1. AuMnCsSe₂ [Cmme]: r2SCAN+rVV10 D_calc 6.44 g cm⁻³, decomposition energy ΔE_d (compound minus competing phases) -20 meV atom⁻¹, E_coh 3.64 eV per atom
2. chalcopyrite AgTlS₂: r2SCAN+rVV10 calculated E_gap 0.00 eV; vs observed: AgTlS2 (phase not stated): band gap 1.1 eV
3. RePbO₄Cl [Pmn2₁]: r2SCAN+rVV10 D_calc 7.04 g cm⁻³, decomposition energy ΔE_d (compound minus competing phases) -13 meV atom⁻¹, E_coh 5.11 eV per atom
4. TlBr₂ [I4̄2m]: vdW-DF-cx formation energy from the elements -0.56 eV per atom
5. spinel hafnium(IV) nitride: DFT (r2SCAN) V/N 13.2 A^3/atom; vs observed: Hf3N4 (I-43d): volume 10.75 Å³/atom (diffraction)
6. Al₅VTiSi [P4/mmm]: DFT (r2SCAN) D_calc 3.71 g cm⁻³, decomposition energy ΔE_d (compound minus competing phases) 70 meV atom⁻¹, E_coh 4.32 eV per atom, density of states at the Fermi level 0.43 per eV per atom
7. InZn₂Ir [Fm3̄m]: DFT (r2SCAN) formation energy from the elements 0.01 eV per atom
8. defect chalcopyrite Hg2GeSe4 [I-4]: DFT (PBE) net magnetic moment μ 0.00 Bohr magnetons per atom
9. GaMn₂Na₂O₄F [R3̄m]: r2SCAN+U D_calc 4.42 g cm⁻³
10. Tl₃LiBr₆ [P3̄m1]: hybrid DFT (HSE06) calculated E_gap 2.14 eV
11. sulvanite-type copper tantalum selenide: DFT (r2SCAN) D_calc 6.27 g cm⁻³, E_coh 4.32 eV per atom
12. In₂RhLi [Fm3̄m]: DFT (r2SCAN) net magnetic moment μ 0.00 Bohr magnetons per atom
13. Hg2NiWO6 [P1]: DFT (r2SCAN) formation energy from the elements -1.26 eV per atom
14. Tl₇Rb₂Cl₉ [Amm2]: r2SCAN+rVV10 net magnetic moment μ 0.00 Bohr magnetons per atom
15. AgFeS₂O₈ [C2/m]: r2SCAN+U V/N 12.8 A^3/atom
16. copper hydroxyfluoride [P2₁/c]: DFT (r2SCAN) D_calc 4.22 g cm⁻³, decomposition energy ΔE_d (compound minus competing phases) -15 meV atom⁻¹, E_coh 3.80 eV per atom
17. belloite (CuOHCl): r2SCAN+rVV10 shear modulus of elasticity 22 GPa, elastic modulus 57 GPa
18. Ca7Sb3ON [Cmcm]: r2SCAN+rVV10 D_calc 3.87 g cm⁻³, decomposition energy ΔE_d (compound minus competing phases) 3 meV atom⁻¹, E_coh 4.28 eV per atom
19. BiCaO₂Cl [P2₁/m]: r2SCAN+rVV10 calculated E_gap 3.91 eV
20. CrPtRb₄Se₄ [P2₁]: DFT (PBE) largest site-resolved magnetic moment 3.37 Bohr magnetons, volume magnetization μ_0M 0.00 T, energy of the lowest non-ferromagnetic order relative to the ferromagnetic state -11 meV per magnetic atom
21. BaAlGe [P63/mmc]: DFT (r2SCAN) V/N 28.4 A^3/atom
22. Bi₂CdBa₂ [Ibam]: DFT (PBEsol) D_calc 6.95 g cm⁻³, density of states at the Fermi level 0.02 per eV per atom
23. TcLaKO₄ [P4/nmm]: DFT (r2SCAN) formation energy from the elements -2.46 eV per atom
24. Ni₂Sr₂GeN [Immm]: DFT (PBEsol) D_calc 5.61 g cm⁻³, density of states at the Fermi level 0.88 per eV per atom
25. distorted infinite-layer FeCaO₂: DFT (r2SCAN) calculated E_gap 1.07 eV
26. MoZrSb [Pnma]: DFT (r2SCAN) V/N 20.2 A^3/atom
27. barium titanate [R3̄m]: DFT (r2SCAN) formation energy from the elements -3.38 eV per atom; vs observed: BaTiO3 (P4mm): formation enthalpy -394.8 kcal/mol
28. SnCaN₂ [P6₃/mmc]: DFT (r2SCAN) D_calc 5.93 g cm⁻³, decomposition energy ΔE_d (compound minus competing phases) 48 meV atom⁻¹, E_coh 4.29 eV per atom
29. Al(OH)3 [R-3c]: r2SCAN+rVV10 net magnetic moment μ 0.00 Bohr magnetons per atom
30. V3S4 [C2/m], double counting: fixed, kelvin: 600: PBEsol+DMFT at 600 K with a fixed double counting, paramagnetic paramagnetic DMFT band gap 0.0 eV, largest long-time local moment (z component, paramagnetic DMFT) 2.2 Bohr magnetons, largest DMFT instantaneous local moment m_inst along the spin quantisation axis 2.60 Bohr magnetons
31. Bi₂Pd [I4/mmm], compare: structure: DFT (LDA) LDA equilibrium volume 23.50 A^3/atom, LDA formation energy -0.222 eV per atom; vs observed: volume 24.46 Å³/atom (diffraction)
32. Sc₂Er₄O₉ [C2/m]: DFT (r2SCAN) D_calc 8.00 g cm⁻³, decomposition energy ΔE_d (compound minus competing phases) 28 meV atom⁻¹